According to DFT (r2SCAN), ZnCd5Te6 (space group P31m) (-1% biaxial strain in the (0001) plane) has a calculated electronic band gap of 1.25 eV.
According to hybrid DFT (HSE06), Zr2HfS3Se3 (space group P3m1) ([11-20] axis strained uniaxially by -1.5%) has a calculated electronic band gap of 1.13 eV.
According to PBE0@PBE, delta-H3AlO3 (biaxially strained by +1% in the (001) plane) has a calculated electronic band gap of 8.22 eV.
At the DFT (LDA) level, Mg2Zn3O5 (space group R3m) (at 4.5 GPa) shows a calculated electronic band gap of 1.40 eV. As measured, Zn0.6Mg0.4O (alloy, wurtzite, P63mc) has an optical gap of 4.35 eV (film, 298 K, approximate, excitonic absorption edge, barrier layers, optical transmittance).
According to PBEsol+D3(BJ), In5AlP6 (space group P3m1) has a calculated electronic band gap of 1.08 eV.
At the r2SCAN+D3(BJ) level, ordered GaP0.5As0.5 (space group P3m1) (biaxially strained by -1% in the (10-10) plane) shows a calculated electronic band gap of 1.21 eV. As measured, unstrained GaP0.5As0.5 (alloy, F-43m) has a band gap of 2.0 eV (300 K).
At the hybrid DFT (HSE06) level, In3Al3PAs5 (space group P3m1) shows a calculated electronic band gap of 1.48 eV.
According to hybrid DFT (HSE06), PbTi2SnO6 (space group P4/mmm) (at 3 GPa) has a calculated electronic band gap of 2.26 eV.
At the DFT (LDA) level, SiC (space group P6_3/mmc) ([11-20] axis strained uniaxially by -2%) shows a calculated electronic band gap of 0.00 eV. When unstrained SiC (4H polytype, P63mc) is measured, the band gap is 3.26 eV.
At the GW (G₀W₀@PBE) level, YNaCs2F6 (space group Fm-3m) shows a calculated electronic band gap of 10.92 eV.
According to hybrid DFT (HSE06), cubic CeO2 (under uniaxial strain of +2% in the [110] direction, other dimensions fixed) has a calculated electronic band gap of 3.32 eV. Measurements on unstrained CeO2 (Fm-3m) find a band gap of 3.2 eV (bulk).
According to WC, Ta2AlLuO8 (space group P2) has a calculated electronic band gap of 3.60 eV.